DFT results

Q: What does DFT-r2SCAN give for TbNi₃As₂ [C2/m, no. 12]?
A: The atomic volume is 15 A^3/atom.

Q: What does DFT-r2SCAN give for Ca4PtO6 [R-3c]?
A: The atomic volume is 13 A^3/atom.
In experiments on Ca4PtO6 (R-3c), the volume is 12.87 Å³/atom (296 K, diffraction).

Task: estimate the DFT-HSE06 result for Gd15Cu16VO48 [R3].
Answer: calculated density 7.94 g cm⁻³ and signed distance to the hull of all other phases (positive above) 167 meV/atom

Task: estimate the RPBE result for LaRhIn<sub>2</sub>(112) surface [Cmcm].
Answer: RPBE adsorption energy of H -0.25 eV, RPBE adsorption energy of S -1.45 eV and ΔE_H* − ΔE_S* (RPBE) 1.20 eV

Q: What does DFT-r2SCAN give for FeB-type lanthanum monosilicide(110) surface [Pnma]?
A: The work function is 2.8 eV.

Q: What does DFT-r2SCAN give for Rb<sub>2</sub>Nb<sub>3</sub>Cl<sub>9</sub> [C2/m]?
A: The magnetic moment per atom is 0.0 μ_B/atom.

Task: estimate the DFT-r2SCAN result for Al<sub>2</sub>SeS<sub>2</sub> [I4<sub>1</sub>md].
Answer: calculated density 2.66 g cm⁻³, signed distance to the hull of all other phases (positive above) -2 meV/atom and E<sub>coh</sub> 4.29 eV atom⁻¹

Q: What does DFT-r2SCAN give for Ti<sub>3</sub>SnO<sub>8</sub> [P-42<sub>1</sub>m]?
A: The magnetic moment per atom is 0.0 μ_B/atom.

Q: What does r2SCAN+rVV10 give for sulvanite-type Cu<sub>3</sub>NbTe<sub>4</sub>(111) surface (remark: may be polar)?
A: The surface energy is 0.7 J/m2.

Q: What does DFT-r2SCAN give for Ti<sub>6</sub>ZnSb [Pm-3]?
A: The calculated density is 5.79 g cm⁻³, the signed distance to the hull of all other phases (positive above) is 26 meV/atom, the E<sub>coh</sub> is 4.28 eV atom⁻¹ and the DOS at E<sub>F</sub> is 0.94 per eV per atom.

Task: estimate the DFT-r2SCAN result for a dilute Cu impurity in ScZrN<sub>2</sub> [P4/mmm].
Answer: enthalpy of solution of Cu 1.35 eV, ΔH<sub>sol</sub>(Cu) at saturation 1.35 eV, ΔV<sub>rel</sub>(Cu) -0.4 Å^3 and heat of solution at saturation minus that from the element 0.00 eV

Task: estimate the DFT-r2SCAN result for Zr2NiGe [P21/m].
Answer: rigidity modulus 66 GPa and E-modulus 171 GPa

Task: estimate the r2SCAN+D4 result for scandium monobromide [R-3m] (nonmagnetic calculation).
Answer: computed bandgap 0.0 eV

Q: What does G₀W₀@r2SCAN give for beta-gallium oxide [C2/m]?
A: The offset of the lowest direct bandgap above the fundamental bandgap in one-shot GW before excitonic corrections is 0.09 eV.

Task: estimate the DFT-r2SCAN result for HfV<sub>2</sub>Al<sub>4</sub> [I4/mmm].
Answer: atomic volume 16 A^3/atom

Q: What does r2SCAN+rVV10 give for ditungsten boride [I4/mcm]?
A: The magnetic moment per atom is 0.0 μ_B/atom.